Calculated properties

formula & theory & mean atomic volume [Å³/atom] & expt. \\
\hline
B1-MoN & PET-OMat-S (machine-learned potential) & 10.2 & MoN (P63mc): volume 10.01 Å³/atom (diffraction) \\